Calculated properties

Task: estimate the DFT (PBEsol) result for delafossite LaCuO2 (+1% uniaxial strain along [11-20]).
Answer: V/N 18 Å3/atom
In the lab, unstrained LaCuO2 (R-3m) shows a volume of 18.10 Å³/atom (diffraction).

Task: estimate the r2SCAN+rVV10 result for Pd3Bi in Pmmn.
Answer: V/N 17 Å3/atom

Task: estimate the BEEF-vdW result for GaSF in R3m (at 8 GPa).
Answer: V/N 17 Å3/atom

Task: estimate the vdW-DF2 result for YPb2SbO6 in C2/m.
Answer: V/N 15 Å3/atom
Experiment gives YPb2SbO6 (C2/c) a volume of 14.33 Å³/atom (300 K, diffraction).

Task: estimate the HISS result for IrAgCuAl in F-43m.
Answer: V/N 14 Å3/atom

Q: What does SevenNet-0 (machine-learned potential) give for Hf2N in R-3m?
A: The V/N is 16 Å3/atom.

Q: What does DFT-LDA give for SrSi2 in P6_3/mmc?
A: The V/N is 22 Å3/atom.
Experimentally, SrSi2 (P4332) has a volume of 23.26 Å³/atom (diffraction).

Q: What does MACE-MPA-0 (machine-learned potential) give for Zr6WPt in I4/mmm?
A: The V/N is 21 Å3/atom.

Task: estimate the HSE06+D3(BJ) result for TeSe2 in C2/m.
Answer: V/N 30 Å3/atom

Task: estimate the DFT (r2SCAN) result for Cu2Pt in Cmcm.
Answer: V/N 13 Å3/atom

Task: estimate the r2SCAN+SOC result for Ti5Mo3 in Pmm2.
Answer: V/N 16 Å3/atom

Q: What does r2SCAN+rVV10 give for Nb2Ru in Fmmm?
A: The V/N is 16 Å3/atom.

Q: What does BEEF-vdW give for Li2SnGeSe2S2 in Cm?
A: The V/N is 24 Å3/atom.

Task: estimate the PET-OMat-S (machine-learned potential) result for NaGaS2 in I4/mcm.
Answer: V/N 23 Å3/atom

Q: What does DFT-LDA give for Ti4AlO2S in P-6m2?
A: The V/N is 12 Å3/atom.

Q: What does r2SCAN+rVV10 give for RbMgInCl6 in P312?
A: The V/N is 29 Å3/atom.